First-principles data

Compound & Space group & Case & lab value & Functional & Remark & Result \\
\hline
GeW17Se36 & P-6m2 & - & - & r²SCAN+rVV10 & - & volume 20.9 Å³/atom \\
Zn$_7$Ru(O$_2$)$_8$ & R$\bar{3}$, No. 148 & - & - & r2SCAN & - & energy of formation -0.82 eV/atom \\
Ce$_2$Mg$_2$Zn$_{15}$ & R$\bar{3}$m, No. 166 & - & - & r2SCAN & - & volume 16.6 Å³/atom \\
Li2TcI6 & R-3 & - & - & r²SCAN+rVV10 & - & electrons' distance to the next band at their edge 0.06 eV; holes' least distance to the next band, among the states near their edge 0.03 eV; hole mass in the lightest direction 0.65 mₑ; hole mass in the heaviest direction 2.89 mₑ; distance from the holes' edge to the other spin's 0.00 eV; holes' distance to the next band at their edge 0.11 eV \\
ZrCuGe & Pnma & (210) surface & - & r2SCAN & on (210), next to Cu and Zr & barrier to splitting adsorbed H2 in r2SCAN 0.40 eV; barrier to splitting gaseous H2 in r2SCAN 0.037 eV; energy of H2's fragments side by side in r2SCAN -0.87 eV; transition-state energy for splitting H2 in r2SCAN 0.04 eV \\
D019 WCo3 & P63/mmc & (0001) surface & - & RPBE & - & adsorption energy of COOH by RPBE -1.18 eV; adsorption energy of HCOO by RPBE -1.48 eV; adsorption energy of COOH less that of HCOO by RPBE 0.299 eV \\
alpha-PbO2-type SnO$_2$ & Pbcn, No. 60 & $\mathrm{Ru_{Sn}}$ & - & the study of a defect (r²SCAN, against HSE06's band edges) & - & defect's formation energy in mid-gap, under the growth that favours it -0.14 eV \\
Rb$_2$Zr$_3$Te$_6$ & C2/m, No. 12 & - & - & r2SCAN & - & mean surface energy of the equilibrium shape 0.22 J/m²; share of the equilibrium shape on its main form of face 57 %; flatness of the equilibrium shape 1.01; elongation of the equilibrium shape 1.05; sphericity of the equilibrium shape 0.85; formation energy of a 5 nm particle -1.109 eV per atom \\
TmFe2Al & Pmma & (001) surface & - & r2SCAN & on (001), next to Al and Tm & energy of H2O's fragments side by side in r2SCAN -2.68 eV \\
AgZn$_2$AlTe$_4$ & I$\bar{4}$2m, No. 121 & - & - & HSE06 & - & calculated least direct gap 2.08 eV \\
Er$_2$MgSe$_4$ & Pnma, No. 62 & - & - & HSE06 & 4f levels left out & calculated least direct gap 2.89 eV; calculated band gap with spin-orbit coupling 2.75 eV \\
Ta$_4$Nb$_3$ & R$\bar{3}$m, No. 166 & (10$\bar{1}$4) surface & - & r2SCAN & - & surface energy 2.64 J/m2 \\
YCoO3 & Pnma & - & - & r2SCAN & - & volume 10.2 Å³/atom \\
Cs4ZnO3 & P21/c & - & - & HSE06 & - & calculated band gap 3.07 eV \\
SrMg$_2$Bi$_2$ & P$\bar{3}$m1, No. 164 & - & - & r²SCANh & - & calculated band gap 1.45 eV \\
ZrTi$_5$ON$_5$ & Cm, No. 8 & no spin & - & r2SCAN & - & volume 10.0 Å³/atom \\
Ba$_8$HfTi$_7$O$_{24}$ & I4mm, No. 107 & - & - & HSE06 & - & energy of formation -3.25 eV/atom \\
Fe5B2 & Cmmm & - & - & r2SCAN & - & elongation of the equilibrium shape 1.052; flatness of the equilibrium shape 1.01; share of the equilibrium shape on its main form of face 32 %; mean surface energy of the equilibrium shape 2.70 J/m²; formation energy of a 5 nm particle 0.020 eV per atom; sphericity of the equilibrium shape 0.95 \\
tetragonal Rh$_2$MnSb & - & - & - & r2SCAN & - & spin polarisation of the current, negative for the minority spin 29 %; lowest plasma frequency of any direction 4.09 eV; highest plasma frequency of any direction 7.47 eV; resistivity times mean free path 12.8 10⁻¹⁶ Ω m²; resistivity times mean free path, along the best axis 6.7 10⁻¹⁶ Ω m²; resistivity times mean free path, along the worst axis 23.8 10⁻¹⁶ Ω m² \\
SnV$_4$O$_{12}$ & C2, No. 5 & - & - & r²SCAN+U & - & density 3.41 g/cm³; energy above competing phases 40 meV/atom \\
Mn$_3$Fe$_3$Ga$_2$ & Pmmm, No. 47 & - & - & r2SCAN & - & energy of the cheapest swap of two unlike atoms 0.02 eV \\
YAl$_{31}$Sb$_{16}$P$_{16}$ & C2, No. 5 & - & - & HSEsol & - & calculated band gap 1.73 eV \\
MoRu4Al3 & I4/mmm & - & - & r2SCAN & - & net moment 0.00 μB/atom \\
Ag$_2$CdGeS$_4$ & I$\bar{4}$, No. 82 & - & Ag2CdGeS4 (Pna21): optical gap = 2.32 eV (at an unstated temperature, by diffuse reflectance spectroscopy); Ag2CdGeS4 (orthorhombic): band gap = 2.32 eV & HSE06 & - & calculated least direct gap 1.94 eV; calculated band gap with spin-orbit coupling 1.93 eV \\